DFT results

We ran r²SCAN+U on Co2VO5 [Pnnm, no. 58] and found that its K0 is 85 GPa.

We ran r²SCAN on SrHf7O15 [P-1, no. 2] and found that its modulus of rigidity is 78 GPa and its Young's modulus E is 202 GPa.

We ran r²SCAN+rVV10 on NaLiMgTe2 [P3m1, no. 156] and found that its K0 is 27 GPa.

Measurements on NdFeO3 (Pnma) find an optical gap of 2.06 eV (orthorhombic). We ran HSE06 on NdFeO3 [Pnma, no. 62] (remark: 4f levels left out) and found that its computed minimum direct band gap is 3.63 eV.

When CuCo3O4 [Cmcm, no. 63] is calculated with r²SCAN+U, the volume is 9.8 Å^3/atom.

When K2OsNbO6 [Fm-3m, no. 225] is calculated with r²SCAN+rVV10, the volume is 12.2 Å^3/atom.

We ran HSE06 on NaLiMn2As2 [P4/nmm, no. 129] and found that its computed energy gap is 1.48 eV.

Measurements on Ru2B3 (P63/mmc) find a volume of 9.36 Å³/atom (diffraction). We ran r²SCAN on Ru2B3 [P6_3/mmc, no. 194] and found that its volume is 9.3 Å^3/atom.

When Sc2TiSi [I4/mmm, no. 139] is calculated with r²SCAN, the mass density is 3.69 g/cc, the E_hull (compound itself excluded from the hull) is 228 meV per atom, the crystal binding energy relative to isolated atoms is 4.68 eV/atom and the DOS(EF) is 0.74 per eV per atom.

We ran r²SCAN+rVV10 on LaGa2P3 [Pmc21] and found that its formation energy from the elements is -0.85 eV/atom.

We ran r²SCAN on V3PtC2 [P63/mmc] and found that its mass density is 9.48 g/cc, its E_hull (compound itself excluded from the hull) is 44 meV per atom, its crystal binding energy relative to isolated atoms is 6.43 eV/atom and its DOS(EF) is 0.69 per eV per atom.

When V2O5(11-2) surface [P2_1/c, no. 14] is calculated with r²SCAN, the γ_surf is 0.31 J m-2.

We ran r²SCAN on Co6RhPt [P-6m2, no. 187] and found that its mass density is 11.45 g/cc, its E_hull (compound itself excluded from the hull) is 17 meV per atom, its crystal binding energy relative to isolated atoms is 4.98 eV/atom and its DOS(EF) is 0.81 per eV per atom.

In experiments on BaCu3O4 (Cmmm), the volume is 14.97 Å³/atom (diffraction). When BaCu3O4 [Cmmm, no. 65] is calculated with r²SCAN, the volume is 14.9 Å^3/atom.

We ran r²SCAN on Cr3Ir4MoO20 [P1, no. 1] and found that its volume is 10.4 Å^3/atom.

When In11C20F17 [P1, no. 1] is calculated with r²SCAN+rVV10, the mass density is 4.31 g/cc, the E_hull (compound itself excluded from the hull) is 25 meV per atom, the crystal binding energy relative to isolated atoms is 5.45 eV/atom and the DOS(EF) is 0.00 per eV per atom.